Computed values

* HfOs (Pm-3m), (110) surface: PET-MAD, on a structure that it relaxed and DFT didn't adsorption energy of atomic nitrogen with the structure optimized and evaluated by a machine-learning potential -1.47 eV
* CaAu (I41/amd): GGA-PBE formation energy from the elements -0.80 eV/atom
* BaPd3 (Pm-3m): GGA-PBE mean atomic volume 20.5 Å³ per atom
* Na2DyCl5 (P21/c): r²SCAN+rVV10 formation energy from the elements -2.40 eV/atom
* silicon doped with gallium to 8×10¹⁵ cm⁻³ under a strain of +0.35%: effective-mass theory with HSE06 parameters and dopant level E_bind 45.7 meV, root-mean-square radius 2.40 nm
* Ca3SbN (Pm-3m): r²SCAN+rVV10 total magnetic moment per atom 0.00 μB/atom
* SrPtBe (P213), (201) surface: r²SCAN+rVV10 WF 3.26 eV
* Li3AlN2 (Ia-3): HSE calculated band-gap energy 4.15 eV; vs observed: band gap 4.4 eV (cubic)
* BaCu4S3 (Cmcm): r²SCAN formation energy from the elements -0.75 eV/atom
* ordered Cs0.5K0.5S (P63/mmc): HSE calculated Eg^dir 2.48 eV
* Li7AlTa2O10 (P-1): r²SCAN formation energy from the elements -2.75 eV/atom
* CsSrPd3Sb3 (C2/m): r²SCAN total magnetic moment per atom 0.00 μB/atom
* KNaO (Pnma): r²SCAN mean atomic volume 15.7 Å³ per atom
* spinel Y2CdTe4: r²SCAN mean atomic volume 35.7 Å³ per atom
* GaP:Mg (N_Mg = 10^17.35 cm⁻³, T_growth = 1000 °C, anion share = 0.75): HSE (33% exact exchange) defect energies in mass action log10 of the free hole concentration p in cm⁻³ 17.31
* KPbBr3 (R-3): HSE calculated Eg^dir 4.33 eV
* pyrochlore TlTaO3: r²SCAN+rVV10 total magnetic moment per atom 0.00 μB/atom
* SnS, doped with 10^19.7 cm⁻³ Na, grown at 500 °C with anion share 1: VASP (PBEsol with hybrid band edges) log10 of the free hole concentration p in cm⁻³ 19.72, acceptor ionization energy 0.00140 eV, common logarithm of the compensating charge per cubic centimetre 13.84, supersaturation (μ − μ_sat) -0.197 eV
* Ti(SO3)(SO4) (P3): DD-r²SCANH lowest direct band-to-band transition energy minus band gap in DD-r2SCANH 0.04 eV
* La2Sb (I4/mmm), (001) surface: GGA-PBE surface formation energy 0.58 J/m2
* K2BaO2 (P-3m1): r²SCAN+rVV10 formation energy from the elements -1.82 eV/atom
* Y2UO6 (P-3m1): r²SCAN, with faces that PET-OMat relaxed and DFT didn't energy of formation for a particle size of 5 nm, from surface slabs optimised solely by an ML potential -3.637 eV/atom
* Si: silicon with 3 B and 1 Ga added, and 3 Si removed, in charge state −1, structure ce05ec: our DFT code (PBEsol) relative energy (starting structure = 0) -0.93 eV
* La3Al (Pm-3m), (211) surface: GGA-PBE surface formation energy 0.86 J/m2
* PdH (Fm-3m): r²SCAN density ρ 10.34 g/cm³, signed distance to the hull of all other phases (positive above) 51 meV per atom, atomization energy per atom 3.28 eV/atom, Fermi-level density of states 0.22 per eV per atom; vs observed: cohesive energy 3.29 eV per atom
* CaAg (Cmcm): r²SCAN formation energy from the elements -0.31 eV/atom; vs observed: formation enthalpy -56 kJ/mol, or -0.29 eV per atom (by solution calorimetry)
* TlAsSe2 (P21): r²SCAN mean atomic volume 30.0 Å³ per atom; vs observed: TlAsSe2 (P21/c): volume 27.29 Å³/atom (293 K, diffraction)
* InAsO4 (P3121): GGA-PBEsol mean atomic volume 15.2 Å³ per atom
* NaLiMoO4 (Pnma): r²SCAN stabilization energy due to electron self-trapping 1.21 eV, electron polaron level depth (E_CBM − ε_pol) 2.69 eV, depth of the small electron polaron state localised on molybdenum 2.69 eV
* LuThAsTe2 (Cmcm): r²SCAN mean atomic volume 29.9 Å³ per atom
* β-Li3N: r²SCAN+rVV10 density ρ 1.73 g/cm³, signed distance to the hull of all other phases (positive above) -246 meV per atom, atomization energy per atom 2.88 eV/atom; vs observed: Li3N (hexagonal, P6/mmm): density 1.27 g/cm³ (298 K)
* BaSr3CaPt5 (Cmcm): r²SCAN+rVV10 mean atomic volume 25.9 Å³ per atom